Calculated properties

Ni$_{3}$Pd (Pmmm, No. 47) | DFT-LDA | theoretical energy band gap: 0.0 eV
O$_{5}$TaV (Pnma, No. 62), -3.6% biaxial strain in the (001) plane, other dimensions held | r²SCAN | theoretical energy band gap: 2.5 eV
SnPI (Cm), +1.12% shear strain between [010] and [001] | DFT-LDA | theoretical energy band gap: 0.4 eV
tetragonal tungsten trioxide (P4/nmm, No. 129), -1.5% biaxial strain in the (001) plane | HSE06@PBE | theoretical energy band gap: 2.2 eV [experiment: WO3 (P21/c): band gap 2.7 eV (n-type)]
BiNaO$_{6}$Sr$_{3}$ (R$\bar{3}$c, No. 167), +1.2% uniaxial strain along [1-100] | PBE0@PBE | theoretical energy band gap: 4.0 eV
InS, sheet, +1.5% biaxial strain in its plane | PBEsol+D3 | theoretical energy band gap: 1.8 eV
IrMn (P4/mmm, No. 123), +1.5% uniaxial strain along [110] | LAK | theoretical energy band gap: 0.0 eV
ZrO2 (P42/nmc) | r²SCAN | theoretical energy band gap: 4.6 eV [experiment: band gap 5.8 eV (tetragonal)]
rutile germanium dioxide, +1.6% uniaxial strain along [100] | GW (G0W0@PBE) | theoretical energy band gap: 3.0 eV [experiment: unstrained GeO2 (rutile, P42/mnm): optical gap 5.35 eV (direct-allowed transition)]
BaSrW2O8 (I-4) | HSE | theoretical energy band gap: 5.9 eV
Ga$_{3}$N$_{4}$Sc (Pm$\bar{3}$m, No. 221), +1% biaxial strain in the (110) plane | GGA-PBEsol | theoretical energy band gap: 0.0 eV
GaIn$_{3}$P$_{4}$ (Amm2, No. 38) | B3LYP | theoretical energy band gap: 1.8 eV [experiment: In0.75Ga0.25P (P63mc): band gap 1.6 eV (nanostructure, 10 K, photoluminescence assigned to band-to-band emission)]
cubic barium chloride, +1.5% uniaxial strain along [001], other dimensions held | WC | theoretical energy band gap: 5.6 eV
TlBi (P4/mmm) | GGA-PBEsol | theoretical energy band gap: 0.0 eV
BrMoP (P$\bar{6}$m2, No. 187), at 3 GPa | DFT-LDA | theoretical energy band gap: 0.0 eV
Ba$_{2}$HfO$_{6}$Zr (P4/mmm, No. 123), -1.5% uniaxial strain along [110] | AM05 | theoretical energy band gap: 3.3 eV
MnFePtNi9 (P3m1), -0.8% biaxial strain in the (0001) plane | GGA-PBEsol | theoretical energy band gap: 0.0 eV
Al$_{2}$AsB$_{2}$N$_{3}$ (Pmm2, No. 25), at 8 GPa | HSE06@PBE | theoretical energy band gap: 0.9 eV
As$_{2}$BrClMg$_{4}$ (P2/m, No. 10) | HSE06@PBE (remark: doubtful: the cell's symmetry or starting geometry may have kept it from a lower structure) | theoretical energy band gap: 1.3 eV
C$_{5}$PtSi$_{5}$Sn (P3m1, No. 156) | DFT-LDA | theoretical energy band gap: 0.0 eV
In$_{7}$Te$_{10}$ (R32, No. 155) | GGA-PBE | theoretical energy band gap: 1.0 eV
ZrTiO4 (I-4m2), +1% biaxial strain in the (001) plane | GW (G0W0@PBE) | theoretical energy band gap: 3.6 eV [experiment: unstrained ZrTiO4 (alloy, Pbcn): band gap 3.65 eV (diffuse reflectance at room temperature)]
AsBrZn$_{2}$ (P3m1, No. 156) | GGA-PBEsol | theoretical energy band gap: 0.0 eV
B2 MoW | GGA-PBEsol | theoretical energy band gap: 0.0 eV